## BaCaMg2Bi4 intermetallic in Imma
DFT-PBEsol results
mean atomic volume: 31 Å³/atom

## RbIF in I4/mmm
PBE0 results
computed minimum direct band gap: 3.376 eV

## Pt2Zr2O (platinum zirconium oxide) in P4/mmm
SevenNet-0 (machine-learned potential) results
mean atomic volume: 15 Å³/atom

## Y4AlSb5 (yttrium aluminum antimonide) in I4/m
PET-OMAD-S (machine-learned potential) results
mean atomic volume: 28 Å³/atom

## 2H-WS2 in P63/mmc
MVS results
conduction-band effective mass: 0.55 m_0

## MgHgZn4Te6 (magnesium mercury zinc telluride) in P3m1
DFT-HSE06 results
computed minimum direct band gap: 1.383 eV

## Cd5Be3S7Te in Cm
M11 results
absorption edge at α = 10 μm⁻¹: 7.887 eV
spectral reflectance at 589 nm: 10.27 %
index of refraction at 589 nm: 1.943
extinction coefficient at 589 nm: 0.000
index of refraction at 193 nm: 2.239
extinction coefficient at 193 nm: 0.000

## NiGe in P63/mmc
SCAN+rVV10 results
formation energy from the elements: -0.3 eV/atom

## 1T-titanium disulfide in P-3m1
PET-OMAD-S (machine-learned potential) results
remark: doubtful: it includes the strain energy of another functional's geometry
formation energy from the elements: -1.4 eV/atom
experiment: formation enthalpy -407.1 kJ/mol (hexagonal, 298 K)

## SnO2 in I4/m
PET-OMAD-S (machine-learned potential) results
mean atomic volume: 15 Å³/atom
experiment: SnO2 (P42/mnm): volume 11.97 Å³/atom (diffraction)

## Na2PdBr6 (sodium palladium bromide) in R-3, fixed Na2PdCl6 cell
rev-vdW-DF2 results
c33: 61.71 GPa
c44: 22.56 GPa
νH: 0.378

## SrCaSiO4 (calcium strontium orthosilicate) in Cmcm
mBJ results
remark: doubtful
hole eff. mass (directional harmonic avg.): 1.397 m_0

## LaSc3As4 in Cmmm, on the lattice of LaY3As4
DFT-PBEsol results
DOS within ~0.2 eV of EF: 0.138 states/eV per atom

## BaYZn2Ga2 in P-3m1
SevenNet-l3i5 (machine-learned potential) results
formation energy from the elements: -0.5 eV/atom

## NbCo6Ag5 in Cmmm
DFT-PBEsol results
mean atomic volume: 14 Å³/atom

## La2ZnSb4 in P-4m2
MS0 results
DOS within ~0.2 eV of EF: 0.356 states/eV per atom